Mn₃Fe₄Pd in P4mm by r2SCAN meta-GGA → magnetic moment per atom 0.00 μB/atom
orthorhombic lithium tetrahydridoborate by r2SCAN meta-GGA → compression modulus 15 GPa [experiment: bulk modulus 14.5 GPa]
AgZrNS in Pmn2₁ by r2SCAN meta-GGA → elastic shear modulus 45 GPa, Young modulus 118 GPa
Fe₃Rh₄ in C2/m by r2SCAN meta-GGA → atomic volume 13.5 A^3/atom